DFT results

When unstrained BaZrO3 (cubic perovskite, Pm-3m) is measured, the smallest direct gap is 4.86 eV (UV-visible transmittance). BaZrO₃ (barium zirconium oxide) in P4mm (using the PbZrO₃ cell parameters) was studied in HSE06@PBE, where its computed Eg (direct) equals 5.227 eV.
Within WC, PbCd4Se5 in Imm2 (+1.5% biaxial strain in the (010) plane, other dimensions held) is found to have a computed Eg (direct) of 1.281 eV.
As measured, unstrained SiC (cubic, F-43m) has a smallest direct gap of 6.0 eV (300 K). 8H-SiC (-1.5% [0001] uniaxial strain) was studied in HSE06+D4, where its computed Eg (direct) equals 3.854 eV.
Zn₂SSe in P3m1 (+3% [112̄0] uniaxial strain) was studied in HSE06@PBE, where its computed Eg (direct) equals 2.348 eV.